First-principles data

Q: What does PBEsol give for CoAg (P-6m2)?
A: The net magnetization is 0.84 Bohr magnetons per atom.

Task: estimate the PBE result for copper chromite (CuCr2O4) (Imma).
Answer: net magnetization 0.00 Bohr magnetons per atom
Experiment gives CuCr2O4 (phase not stated) a saturation moment per atom of 0.1 μB (4.2 K, at 7400 Oe, saturation magnetisation).

Q: What does HSEsol give for MnNiTi2O6 (R3)?
A: The net magnetization is 0.30 Bohr magnetons per atom.

Task: estimate the PBEsol result for CoPdNi6 (P4/mmm).
Answer: net magnetization 0.72 Bohr magnetons per atom

Task: estimate the LDA result for PtCrO2 (C2/m).
Answer: net magnetization 0.00 Bohr magnetons per atom

Q: What does PBEsol give for KLiMn2O4 (Pmm2)?
A: The net magnetization is 1.00 Bohr magnetons per atom.

Task: estimate the PBE result for ZrFe4As2 (P42/mnm).
Answer: net magnetization 0.95 Bohr magnetons per atom

Q: What does LDA give for Fe3AlB (Pm-3m)?
A: The net magnetization is 0.83 Bohr magnetons per atom.

Q: What does PBE+U give for BaCr2F8 (I422)?
A: The net magnetization is 0.55 Bohr magnetons per atom.

Task: estimate the LDA result for RuCo3Si4 (R3) ((0001) biaxial strain, ε = -2%).
Answer: net magnetization 0.04 Bohr magnetons per atom

Q: What does LDA give for CoNiSn2 (P4/mmm)?
A: The net magnetization is 0.08 Bohr magnetons per atom.

Q: What does PBEsol give for Fe3Zn (Pm-3m)?
A: The net magnetization is 1.68 Bohr magnetons per atom.

Q: What does PBEsol give for In2MnFeO6 (P-6m2) ((0001) biaxial strain, ε = +3%)?
A: The net magnetization is 0.85 Bohr magnetons per atom.

Task: estimate the PBE+U result for GdRe4Si6 (I-42m).
Answer: net magnetization 0.00 Bohr magnetons per atom

Q: What does PBE+U give for Y2Mn2O7 (Fd-3m)?
A: The net magnetization is 0.55 Bohr magnetons per atom.
When it is measured, the saturation moment per atom is 0.4818 μB (powder, 5 K, magnetization versus field).

Q: What does LAK give for ilmenite-type manganese titanate?
A: The net magnetization is 0.00 Bohr magnetons per atom.